HSE06 predicts that HgCdS2 (Pna21, No. 33) (+1.5% biaxial strain parallel to (001), zero out-of-plane strain) has a calculated energy band gap of 1.24 eV. LAK predicts that Al2Co2Ge (P-3m1, No. 164) has a DOS within ~0.2 eV of E_F of 0.613 states/eV per atom. r²SCAN gives Al3PtTa2 (R-3m, No. 166) a DOS within ~0.2 eV of E_F of 0.380 states/eV per atom. r²SCAN predicts that CaSiP2O8 (C2/c, No. 15) (uniaxial strain ε = -3.6% along [001]) has a strain energy per atom of 7.390 meV/atom and a tension-positive uniaxial stress of -5.524 GPa. PBEsol gives MnMg2Se3 (Imm2, No. 44) an average volume per atom of 25.5 Å³ per atom. HSE06 gives HgZnPb2Te4 (P2/m, No. 10) (remark: doubtful: it includes the strain energy of another functional's geometry) a formation enthalpy of -0.28 eV/atom. r²SCAN predicts that AuInS2 (P42/m) (remark: doubtful: it relaxed to a cell whose proportions differ from the given one's by over 8%) has a harmonic mean of the directional hole effective masses of 1.155 mₑ. PBEsol gives Ni3AuN (Pm-3m) a calculated energy band gap of 0.00 eV. HSE06 predicts that ZnFeSr2O6 (Fm-3m, No. 225) has a magnetic moment per atom of 0.40 μ_B/atom. PET-OMat-S (machine-learned potential) predicts that Cd3SnSe4 (P2/c, No. 13) has an average volume per atom of 24.8 Å³ per atom. LAK gives vacancy-ordered double perovskite Rb2SeBr6 (uniaxial strain ε = -1.2% along [111]) (remark: doubtful) a CBM effective mass of 0.41 mₑ. mBJ gives AlAgGeS4 (P1, No. 1) (remark: doubtful) a harmonic mean of the directional hole effective masses of 2.135 mₑ. r²SCAN predicts that Sn3Rh7 (C2/m, No. 12) (uniaxial strain ε = -3% along [010]) has an average volume per atom of 15.4 Å³ per atom. r²SCAN predicts that InLiRb2H6 (Fm-3m, No. 225) has a calculated energy band gap of 1.57 eV. r²SCAN+rVV10 gives SnZnSi2O6 (R-3, No. 148) a harmonic mean of the directional hole effective masses of 0.769 mₑ. HSE06 predicts that Cs2InCrCl6 (Fm-3m) (on the lattice of Cs2InCrBr6) has a magnetic moment per atom of 0.30 μ_B/atom. MACE-MPA-0+D3(BJ) (machine-learned potential) predicts that TaOBr2I (C2/m) has a bulk modulus of 25 GPa. TASK predicts that Li2BaGeSTeSe2 (Cm) has a CBM effective mass of 0.45 mₑ. r²SCAN gives strontium orthostannate (Sr2SnO4) (P42/ncm, No. 138) a median of the optical transition energies of 9.412 eV. PET-OMat-S (machine-learned potential) predicts that AlYGeO5 (Pbam, No. 55) has an average volume per atom of 10.9 Å³ per atom. B1WC predicts that Ga2SeSTe (Cc, No. 9) has a strong-absorption edge at α = 10 × 10⁴ cm⁻¹ of 3.189 eV, an optical reflectivity at a wavelength of 589 nm of 20.91 %, a refractive index at 589 nm of 2.685, an optical constant k at λ = 589 nm of 0.000, a refractive index at 193 nm of 2.350 and an optical constant k at λ = 193 nm of 2.121. MACE-MPA-0 (machine-learned potential) gives LaCa3Se4 (Cmmm, No. 65) an average volume per atom of 26.9 Å³ per atom. PBEsol predicts that SrCa3Mg4 (P4/mmm) has a unit-cell edge length a of 5.621 Å, a unit cell dimension c of 7.972 Å, a crystal density of 2.011 g/cc and an average nearest-neighbor distance of 3.422 Å. r²SCAN predicts that Sr2Ag2PSb (P-6m2) has a DOS within ~0.2 eV of E_F of 0.013 states/eV per atom. vdW-DF-cx gives Al5Cu2Ti (I4/mmm, No. 139) a formation enthalpy of -0.29 eV/atom. r²SCAN+rVV10 gives FeSi5 (I4/mcm, No. 140) (under biaxial strain of -2% in the (001) plane) a DOS within ~0.4 eV of E_F of 0.451 states/eV per atom, a strain energy per atom of 11.18 meV/atom and an avg. in-plane stress (+ = tension) of -7.296 GPa. rev-vdW-DF2 predicts that AlYCl6 (C2, No. 5) (under biaxial strain of +1% in the (001) plane) (remark: doubtful) has a harmonic mean of the directional hole effective masses of 1.666 mₑ. PBEsol predicts that B5PN2Sb2 (Imm2) has a formation enthalpy of 0.41 eV/atom. HSE06 predicts that Sc3Hf3MnTeSe (P-6) (spins alternating (10-10) planes) (remark: doubtful: it includes the strain energy of another functional's geometry) has an E − E_FM (FM-initialized reference) of 100.3 meV per Mn atom. Measurements on unstrained TeO2 (P41212) find a volume of 14.66 Å³/atom (diffraction). PBEsol predicts that alpha-TeO2 (P41212) (-2% uniaxial strain along [001]) has an average volume per atom of 14.3 Å³ per atom. PBEsol predicts that Zn2Hg3S5 (I-4m2, No. 119) (uniaxial strain ε = -0.5% along [001]) (remark: doubtful: the gap is so narrow that the bands may be inverted) has a harmonic mean of the directional hole effective masses of 0.090 mₑ. HSE06 gives Zn4FeMn (Immm, No. 71) a magnetic moment per atom of 1.11 μ_B/atom.